Simulation summary

ZrCo6Ge3Si3 (space group No. 187) (under biaxial strain of +2% in the (0001) plane) was studied in GGA-PBEsol (remark: doubtful: the average over energy may be far from the value at the Fermi level itself, and can even change the other way), where its electronic DOS in a window of about ±0.4 eV centered on the Fermi energy equals 0.692 states/eV per atom.
Within GGA-PBE, ordered Hf1.5Zr0.5N (space group No. 38) (under biaxial strain of +1.5% in the (100) plane) is found to have an average volume per atom of 16.0 Å^3/atom.
Within GGA-PBEsol, an ultrathin sheet of NbS2Cl2 is found to have an ionization energy of 5.59 eV.
Within r²SCAN, InGa3Al2Sb6 (space group P3m1) (remark: doubtful: the gap is so narrow that the bands may be inverted) is found to have an electron effective mass m* of 0.07 mₑ.
GaAlN2 (space group P3m1) (on the lattice of InAlN2) was studied in GGA-PBEsol, where its lowest optical phonon frequency at Γ (imaginary shown as negative) equals 180.7 1/cm.
LaB2 (space group P6/mmm) was studied in r²SCAN, where its lowest optical phonon frequency at Γ (imaginary shown as negative) equals 264.5 1/cm.
Within HSE, a sheet of HgI2 (on the lattice of CdI2) is found to have a calculated band gap Eg of 2.18 eV.
Within TPSS, ordered NbAs0.5P0.5 (space group No. 44) (remark: doubtful) is found to have an electronic DOS in a window of about ±0.2 eV centered on the Fermi energy of 0.175 states/eV per atom.
Within GGA-PBE, silver subfluoride (Ag2F) (space group No. 164) is found to have a bulk modulus of 80 GPa.
CrTiVN3 (space group No. 164) was studied in PET-OMat-S (machine-learned potential), where its ΔEf equals -1.09 eV per atom.
In the lab, AgGaO2 (R-3m) shows a highest zone-centre phonon of 674 cm⁻¹ (3-layer polytype, powder, Raman). α-AgGaO2 (space group No. 166) was studied in GGA-PBEsol (remark: without LO-TO splitting), where its highest-frequency Γ mode without LO–TO splitting equals 653 1/cm.
Within rigid-ion Morse (force field), BaSnO3 (space group No. 74) (uniaxial [001] strain of -1.6%) (remark: doubtful) is found to have a strain energy per atom of 2.707 meV atom⁻¹ and a longitudinal stress in uniaxial tension (+) or compression (−) of -3.902 GPa.
MnCoSn2O6 (space group No. 146) (under biaxial strain of +3% in the (0001) plane) was studied in GGA-PBEsol (remark: not the ground state; doubtful), where its electronic DOS in a window of about ±0.2 eV centered on the Fermi energy equals 0.339 states/eV per atom and its DOS spin polarization near EF equals -67.55 %.
ordered Si0.5Ge0.25Sn0.25 (space group No. 156) was studied in PET-MAD-S 1.6 (machine-learned potential), where its average volume per atom equals 24.3 Å^3/atom.
Within r2SCAN+rVV10, AlB2N3 (space group C2/m) (at 1 GPa) is found to have a lattice constant a of 13.29 angstrom, a lattice parameter b of 2.648 angstrom, a cell length c of 8.223 angstrom, a mass density of 2.498 g/cm3, a mean nearest-neighbour (NN) spacing of 1.492 angstrom and a shortest N–neighbor distance in the first coordination shell of 1.417 angstrom.
Within r²SCAN, Sr2RuNbO6 (space group No. 123) (remark: doubtful: it includes the strain energy of another functional's geometry) is found to have a ΔEf of -2.70 eV per atom.